{"formula": "Ba4ZnIn", "sg": "P4/mmm", "case": "on the lattice of Sr4ZnIn", "xc": "MS0", "density of states within about 0.2 eV of the Fermi level [states/eV per atom]": 0.731}
{"formula": "HfAgInSn", "sg": "Pmmm", "xc": "WC", "density of states within about 0.2 eV of the Fermi level [states/eV per atom]": 0.415, "mean Fermi velocity [10⁵ m/s]": 6.481}
{"formula": "GaMnGe", "sg": "P4/nmm", "case": "sheared by +2.25% between the [110] and [001] axes", "xc": "optB88-vdW", "density of states within about 0.2 eV of the Fermi level [states/eV per atom]": 0.701, "spin polarisation near the Fermi level [%]": -36.18, "largest spin moment on one atom [μB]": 1.880, "energy relative to the unstrained cell [meV/atom]": 1.684, "shear stress [GPa]": 1.558, "observed": "unstrained GaMnGe (Cu2Sb type, P4/nmm): ordered moment 1.66 μB (for Mn, M(I) site)"}
{"formula": "Ir2Ti2Ca", "sg": "I4/mmm", "case": "under an applied pressure of 7.5 GPa", "xc": "r²SCAN", "density of states within about 0.2 eV of the Fermi level [states/eV per atom]": 0.754}
{"formula": "D03 Fe3Ga", "sg": "Fm-3m", "case": "at 2 GPa", "xc": "HSE", "density of states within about 0.2 eV of the Fermi level [states/eV per atom]": 0.372, "spin polarisation near the Fermi level [%]": -41.63, "largest spin moment on one atom [μB]": 3.193, "observed": "Fe3Ga (Fm-3m) at ambient pressure: ordered moment 1.7 μB (for Fe)"}
{"formula": "Ru2YGeSi", "sg": "I4mm", "case": "biaxial ε_∥ = +1%, (001) plane", "xc": "GGA-PBEsol", "remark": "doubtful: the average over energy may be far from the value at the Fermi level itself, and can even change the other way", "density of states within about 0.2 eV of the Fermi level [states/eV per atom]": 0.504}
{"formula": "Sc3Zr", "sg": "P4/mmm", "xc": "SCAN+rVV10", "density of states within about 0.2 eV of the Fermi level [states/eV per atom]": 1.480, "mean Fermi velocity [10⁵ m/s]": 2.325}
{"formula": "Zn2AuZr3", "sg": "P4mm", "xc": "vdW-DF2", "density of states within about 0.2 eV of the Fermi level [states/eV per atom]": 0.568}
{"formula": "FePt2Ir", "sg": "Pmmm", "xc": "HSE", "remark": "not the ground state", "density of states within about 0.2 eV of the Fermi level [states/eV per atom]": 0.415, "spin polarisation near the Fermi level [%]": -24.29, "largest spin moment on one atom [μB]": 3.650}
{"formula": "HfW2S6", "sg": "P-31m", "xc": "rVV10", "density of states within about 0.2 eV of the Fermi level [states/eV per atom]": 0.508}
{"formula": "Bi3Sb2S", "sg": "P-3m1", "xc": "BEEF-vdW", "density of states within about 0.2 eV of the Fermi level [states/eV per atom]": 0.647}
{"formula": "RuMo4", "sg": "I4/m", "xc": "GGA-PBEsol", "density of states within about 0.2 eV of the Fermi level [states/eV per atom]": 0.956, "Drude plasma energy (mean over directions) [eV]": 6.205, "Drude plasma energy (in the basal plane) [eV]": 5.888, "Drude plasma energy (along c) [eV]": 6.795, "resistivity times mean free path, ρλ (mean over directions) [10⁻¹⁶ Ω m²]": 6.665, "resistivity times mean free path, ρλ (in the basal plane) [10⁻¹⁶ Ω m²]": 7.392}
{"formula": "Zr2SSeTe2", "sg": "P3m1", "case": "uniaxially strained by +0.5% along [11-20]", "xc": "r2SCAN+D3(BJ)-ATM", "density of states within about 0.2 eV of the Fermi level [states/eV per atom]": 0.113, "energy relative to the unstrained cell [meV/atom]": 0.154, "uniaxial stress, positive in tension [GPa]": 0.416}
{"formula": "ruthenium monoboride (RuB)", "sg": "P-6m2", "xc": "r2SCAN+rVV10", "density of states within about 0.2 eV of the Fermi level [states/eV per atom]": 0.260, "mean Fermi velocity [10⁵ m/s]": 7.009}
{"formula": "Cu3Ta", "sg": "P4/mmm", "xc": "r²SCAN", "density of states within about 0.2 eV of the Fermi level [states/eV per atom]": 0.625, "mean Fermi velocity [10⁵ m/s]": 4.945}
{"formula": "Pd2Ta3", "sg": "I4/mmm", "case": "biaxial ε_∥ = -1%, (001) plane", "xc": "r2SCAN-L", "density of states within about 0.2 eV of the Fermi level [states/eV per atom]": 0.695, "mean in-plane stress, positive in tension [GPa]": -2.539}
{"formula": "IrRu2Hf3", "sg": "P4/mmm", "xc": "SCAN+rVV10", "density of states within about 0.2 eV of the Fermi level [states/eV per atom]": 0.469}
{"formula": "AlNiAgMg", "sg": "F-43m", "xc": "HSE", "density of states within about 0.2 eV of the Fermi level [states/eV per atom]": 0.283, "mean Fermi velocity [10⁵ m/s]": 11.53, "shear modulus (Hill average) [GPa]": 39.56, "Young's modulus (Hill average) [GPa]": 105.3, "elastic constant C11 [GPa]": 135.1, "elastic constant C12 [GPa]": 88.64}
{"formula": "CrCu4In", "sg": "F-43m", "xc": "r²SCAN", "density of states within about 0.2 eV of the Fermi level [states/eV per atom]": 0.418, "spin polarisation near the Fermi level [%]": 0.11, "shear modulus (Hill average) [GPa]": 49.45, "Young's modulus (Hill average) [GPa]": 131.3, "elastic constant C11 [GPa]": 177.4, "elastic constant C12 [GPa]": 101.6}
{"formula": "MnFe2Si", "sg": "Fm-3m", "case": "+1.5% uniaxial strain along [001]", "xc": "r²SCAN", "density of states within about 0.2 eV of the Fermi level [states/eV per atom]": 0.776, "mean Fermi velocity [10⁵ m/s]": 1.613, "spin polarisation near the Fermi level [%]": 99.05, "largest spin moment on one atom [μB]": 2.799, "energy relative to the unstrained cell [meV/atom]": -1.423, "uniaxial stress, positive in tension [GPa]": -0.659}
{"formula": "sodium ozonide (NaO3)", "sg": "P21", "case": "uniaxially strained by +1% along [001]", "xc": "r2SCAN+rVV10", "density of states within about 0.2 eV of the Fermi level [states/eV per atom]": 1.112, "energy relative to the unstrained cell [meV/atom]": -0.019, "uniaxial stress, positive in tension [GPa]": 0.067}
{"formula": "NiZrP", "sg": "P63/mmc", "xc": "SCAN", "density of states within about 0.2 eV of the Fermi level [states/eV per atom]": 0.497}
{"formula": "Al2ZnZr", "sg": "P4/mmm", "case": "under an applied pressure of 1.5 GPa", "xc": "GGA-PBEsol", "density of states within about 0.2 eV of the Fermi level [states/eV per atom]": 0.241, "mean Fermi velocity [10⁵ m/s]": 8.390}
{"formula": "InPdRuMg", "sg": "F-43m", "xc": "HSE", "density of states within about 0.2 eV of the Fermi level [states/eV per atom]": 0.310, "mean Fermi velocity [10⁵ m/s]": 7.622}
{"formula": "AlW2HfN4", "sg": "P3m1", "xc": "LDA", "density of states within about 0.2 eV of the Fermi level [states/eV per atom]": 0.506}
{"formula": "Ru3Zr5", "sg": "P4/mmm", "case": "uniaxially strained by -0.75% along [110]", "xc": "GGA-PBEsol", "density of states within about 0.2 eV of the Fermi level [states/eV per atom]": 0.705, "energy relative to the unstrained cell [meV/atom]": 0.508, "uniaxial stress, positive in tension [GPa]": -1.179}
{"formula": "platinum diantimonide (PtSb2)", "sg": "Fm-3m", "xc": "SCAN", "density of states within about 0.2 eV of the Fermi level [states/eV per atom]": 0.306}
{"formula": "InPdPt", "sg": "C2/m", "case": "sheared by +1.8% between the [010] and [001] axes", "xc": "r²SCAN", "density of states within about 0.2 eV of the Fermi level [states/eV per atom]": 0.304, "energy relative to the unstrained cell [meV/atom]": 1.053, "shear stress [GPa]": 1.137}
{"formula": "Au3Pt", "sg": "Pmm2", "xc": "LDA", "density of states within about 0.2 eV of the Fermi level [states/eV per atom]": 0.423, "mean Fermi velocity [10⁵ m/s]": 7.570}
{"formula": "PbCdAg2S2Se2", "sg": "Fmm2", "xc": "PBEsol+D3", "density of states within about 0.2 eV of the Fermi level [states/eV per atom]": 0.169}
{"formula": "L10 PtV", "case": "biaxial ε_∥ = +1.5%, (100) plane", "xc": "PBEsol+SOC", "density of states within about 0.2 eV of the Fermi level [states/eV per atom]": 0.755, "mean Fermi velocity [10⁵ m/s]": 4.263}
{"formula": "niobium monoxide (NbO)", "sg": "Pm-3m", "case": "uniaxially strained by -0.5% along [111]", "xc": "LDA", "density of states within about 0.2 eV of the Fermi level [states/eV per atom]": 0.394, "energy relative to the unstrained cell [meV/atom]": 0.304, "uniaxial stress, positive in tension [GPa]": -1.488}